ReLi<sub>2</sub>P<sub>2</sub> (space group No. 127) was studied in the learned potential PET-MAD, at its own relaxed structure and not DFT's, where its volume in a learned potential, at its own relaxed structure equals 13.49 Å³ per atom, its formation energy in a learned potential, at its own relaxed structures equals -0.483 eV per atom and its energy above rivals in a learned potential, at its own relaxed structures equals 144 meV per atom.

Within the learned potential PET-MAD, at its own relaxed structure and not DFT's, Cd<sub>2</sub>SrBaS<sub>4</sub> (space group No. 26) is found to have a volume in a learned potential, at its own relaxed structure of 25.77 Å³ per atom, a formation energy in a learned potential, at its own relaxed structures of -1.613 eV per atom and an energy above rivals in a learned potential, at its own relaxed structures of 35 meV per atom.

AlTc<sub>3</sub>ZrTh (space group No. 186) was studied in the learned potential PET-MAD, at its own relaxed structure and not DFT's, where its volume in a learned potential, at its own relaxed structure equals 18.33 Å³ per atom, its formation energy in a learned potential, at its own relaxed structures equals -0.323 eV per atom and its energy above rivals in a learned potential, at its own relaxed structures equals 105 meV per atom.

Within the learned potential PET-MAD, at its own relaxed structure and not DFT's, Sc<sub>3</sub>ON (space group No. 156) is found to have a volume in a learned potential, at its own relaxed structure of 13.78 Å³ per atom, a formation energy in a learned potential, at its own relaxed structures of -2.118 eV per atom and an energy above rivals in a learned potential, at its own relaxed structures of 115 meV per atom.

Within the learned potential PET-MAD, at its own relaxed structure and not DFT's, AuBaSb (space group No. 187) is found to have a volume in a learned potential, at its own relaxed structure of 31.55 Å³ per atom, a formation energy in a learned potential, at its own relaxed structures of -1.056 eV per atom and an energy above rivals in a learned potential, at its own relaxed structures of 22 meV per atom. Experiment gives AuBaSb (P63/mmc) a volume of 30.26 Å³/atom (293 K, diffraction).

ScZr2Se4 (space group Cmmm) was studied in the learned potential PET-MAD, at its own relaxed structure and not DFT's, where its volume in a learned potential, at its own relaxed structure equals 22.49 Å³ per atom, its formation energy in a learned potential, at its own relaxed structures equals -1.641 eV per atom and its energy above rivals in a learned potential, at its own relaxed structures equals 91 meV per atom.

NaCaHI (space group P4/nmm) was studied in the learned potential PET-MAD, at its own relaxed structure and not DFT's, where its volume in a learned potential, at its own relaxed structure equals 29.69 Å³ per atom, its formation energy in a learned potential, at its own relaxed structures equals -0.942 eV per atom and its energy above rivals in a learned potential, at its own relaxed structures equals 56 meV per atom.

Within the learned potential PET-MAD, at its own relaxed structure and not DFT's, Al<sub>2</sub>LaLi<sub>7</sub> (space group No. 123) is found to have a volume in a learned potential, at its own relaxed structure of 20.76 Å³ per atom, a formation energy in a learned potential, at its own relaxed structures of -0.103 eV per atom and an energy above rivals in a learned potential, at its own relaxed structures of 61 meV per atom.